Computed values

We ran r2SCAN+rVV10 on monoclinic In2Te3 in C2/m and found that its mean atomic volume is 32 Å^3/atom. Experimentally, In2Te3 (F-43m) has a volume of 35.18 Å³/atom (diffraction).
We ran r2SCAN+U on monoclinic Ag2CaCoF6 in P2_1/c and found that its electron effective mass me* at 9° from the (001) normal is 0.53 m_0 and its electron mass transverse to that direction is 0.51 m_0.
We ran r²SCAN on orthorhombic Mg2N4PSc in Pmn2_1 and found that its elastic modulus c11 is 266 GPa, its elastic modulus c12 is 131 GPa, its elastic modulus c13 is 123 GPa, its elastic modulus c22 is 244 GPa, its elastic modulus c23 is 92.1 GPa and its elastic modulus c33 is 207 GPa.
We ran r²SCAN on orthorhombic Au5Pd6Te in Immm and found that its ρλ figure of merit along the worst transport axis is 20.3 ×10⁻¹⁶ Ω m².
We ran r2SCAN+rVV10 on LaAtBr2 in P21/m and found that its Vzz at the La nucleus is 3.33 ×10²¹ V/m², its ηQ(La) is 0.98, its magnitude of the La quadrupole coupling constant is 16.6 MHz, its highest zero-field quadrupole resonance frequency of the La nuclei is 3.18 MHz, its Vzz at the At nucleus is -19.1 ×10²¹ V/m² and its ηQ(At) is 0.94.
We ran r²SCAN on Ca5Ag2Bi in I4/mcm and found that its E_f is -0.5 eV/atom.
When Rb3MnH5 in I4/mcm is calculated with r2SCAN shifted to the HSE06 gap, the zero-frequency electronic refractive index is 1.66, the high-frequency dielectric constant is 2.76, the refractive index at 589 nm is 1.71, the static electronic birefringence is 0.010, the Δn at 589 nm is 0.009 and the Abbe number is 20.
When EuAu2Al2 in P4/nmm is calculated with r²SCAN, the ρλ figure of merit along the worst transport axis is 25.0 ×10⁻¹⁶ Ω m².
We ran r2SCAN+rVV10 on rhombohedral I5InK4 in R-3m and found that its dNN(In–I) is 3.49 angstrom and its dNN(K–I) is 3.49 angstrom.
We ran r²SCAN on tetragonal AuGaS2 in I-42d and found that its E_f is -0.4 eV/atom.
When Sc5Se6 in C2/m is calculated with r²SCAN, the modulus of elasticity in shear is 48.3 GPa, the Young's modulus of elasticity is 118 GPa, the lateral contraction ratio ν is 0.23, the ρ_calc is 4.84 g/cm3, the bulk modulus B is 71.7 GPa and the universal anisotropy index A^U is 0.56.
When tetragonal Ga3KRb in I4/mmm is calculated with r²SCAN, the occupation n_4p per Ga atom is 2.3 and the centroid of the occupied Ga 4p PDOS (E_VBM = 0) is -2.50 eV.
When triclinic O7P2VZn in P-1 is calculated with r2SCAN+U shifted to the HSE06 gap, the zero-frequency electronic refractive index is 1.73, the high-frequency dielectric constant is 2.99, the refractive index at 589 nm is 1.75, the static electronic birefringence is 0.036, the Δn at 589 nm is 0.039 and the lowest photon energy with direct absorption coefficient α_dir ≥ 1 μm⁻¹ is 3.89 eV.
When tetragonal CoFeP2Sr in I-4m2 is calculated with r²SCAN, the Vzz at the Co nucleus is -1.12 ×10²¹ V/m², the ηQ(Co) is 0.00, the magnitude of the Co quadrupole coupling constant is 11.3 MHz, the highest zero-field quadrupole resonance frequency of the Co nuclei is 2.43 MHz, the Vzz at the P nucleus is 0.92 ×10²¹ V/m² and the ηQ(P) is 0.15.
We ran r2SCAN+SOC on C18H24N6NiS4 in C2 and found that its spin-orbit-induced spin splitting in the valence band is 1 meV and its conduction-band spin splitting is 0.00 meV.
We ran r²SCAN on orthorhombic AmCs2Nb2O7 in Cmcm and found that its avg. Bader vol. (Cs) is 31.8 Å3, its avg. Bader vol. (Am) is 18.4 Å3, its avg. Bader vol. (Nb) is 9.2 Å3 and its avg. Bader vol. (O) is 13.4 Å3.
We ran r²SCAN on tetragonal MoTi5Zn4 in P4/mmm and found that its E_f is -0.2 eV/atom.
When rhombohedral Br8In3MnTl3 in R-3m is calculated with r2SCAN+U+rVV10, the magnitude of ms(Mn) with SOC is 4.59 Bohr magnetons.
When rhombohedral ordered Rb0.5Li0.5GaH4 in R-3 is calculated with r2SCAN shifted to the HSE06 gap, the zero-frequency electronic refractive index is 1.68, the high-frequency dielectric constant is 2.81, the refractive index at 589 nm is 1.71, the static electronic birefringence is 0.009, the Δn at 589 nm is 0.009 and the Abbe number is 31.
We ran r2SCAN+U+rVV10 on monoclinic Br5CsMgMn in C2/c and found that its hole mass 2° off the bc-plane normal is 4.7 m_0, its mh at 2° to [001] is 11 m_0 and its effective hole mass parallel to b is 44 m_0.
We ran r2SCAN+rVV10 on C5H4CuN2O4 in P21/c and found that its elastic modulus c11 is 59.0 GPa, its elastic modulus c12 is 35.0 GPa, its elastic modulus c13 is 12.1 GPa, its elastic modulus c22 is 53.1 GPa, its elastic modulus c23 is 14.7 GPa and its elastic modulus c33 is 36.1 GPa.
We ran r²SCAN on tetragonal AgCRhY2 in P4/mmm and found that its ρλ figure of merit along the worst transport axis is 22.5 ×10⁻¹⁶ Ω m².
We ran r2SCAN+rVV10 on TlIBr2 in R-3m and found that its dNN(I–Br) is 2.72 angstrom and its dNN(Tl–Br) is 3.27 angstrom.
We ran r²SCAN on CuAuAl in I4mm (remark: metallic, and in good metals electrons carry most of the heat) and found that its B/G ratio is 3.70, its longitudinal sound velocity is 4.27 km s⁻¹, its vt is 1.90 km s⁻¹, its vm is 2.15 km s⁻¹, its Debye temperature (ΘD) is 263 K and its minimum lattice thermal conductivity is 0.76 W m⁻¹ K⁻¹.